Simulation summary

## ZrWMo (I4mm)
MACE-MPA-0 (machine-learned potential) results
remark: without LO-TO splitting
highest-frequency Γ mode without LO–TO splitting: 212 cm-1

## BaMgPF (P4/nmm)
MS-PBEl results
theoretical electronic band gap: 2.11 eV

## NbAlCo4 (F-43m)
RPA@PBEsol results
remark: doubtful: it includes the strain energy of another functional's geometry
enthalpy of formation: -0.14 eV per atom

## IrCu (R-3m)
MACE-MPA-0 (machine-learned potential) results
arithmetic mean of the Voigt and Reuss shear moduli: 95.65 GPa
E_Hill: 254.2 GPa
elastic stiffness constant C11: 454.1 GPa
elastic stiffness constant C12: 220.1 GPa
elastic stiffness constant C13: 136.8 GPa
elastic stiffness constant C33: 367.5 GPa

## Tl2H2TeSe (P-1)
N12 results
remark: doubtful: it includes the strain energy of another functional's geometry
enthalpy of formation: -0.02 eV per atom

## RhSn2 (Fm-3m)
MS-B86bl results
cell volume per atom: 21.2 A^3/atom
experimental value: RhSn2 (I4/mcm): volume = 19.25 Å³/atom (diffraction)

## CsSrAs (P4/nmm)
r2SCAN results
lowest zone-center optical phonon frequency (negative if imaginary): 30.92 cm-1

## SO2Cl2 (Fdd2), at p = 6 GPa
PET-OMat-S+D3(BJ) (machine-learned potential) results
remark: without LO-TO splitting
highest-frequency Γ mode without LO–TO splitting: 1351 cm-1

## WNi2 (Immm)
r2SCAN results
mass per unit volume: 13.77 g/cm³
mean nearest-neighbour (NN) spacing: 2.531 Å
lattice parameter a: 2.632 Å
lattice parameter b: 3.609 Å
c-axis length: 7.650 Å
W-site bond length averaged over the 12 nearest neighbours: 2.581 Å

## HfCuGa2 (P4/mmm)
r2SCAN results
DOS within ~0.2 eV of EF: 0.299 states/eV per atom
average band velocity magnitude at EF: 7.163 10⁵ m/s
intraband plasma frequency ωp (isotropic average): 5.380 eV
Drude ħω_p (ab-plane component): 5.125 eV
intraband plasma frequency ωp (E ∥ c): 5.857 eV
ρ0λ averaged over transport directions: 14.25 10⁻¹⁶ Ω m²

## Fe2Pd (Fd-3m)
r2SCAN results
bulk modulus: 172 GPa

## Mn2Fe2Ni (I4mm)
PBEsol results
remark: doubtful
enthalpy of formation: 0.01 eV per atom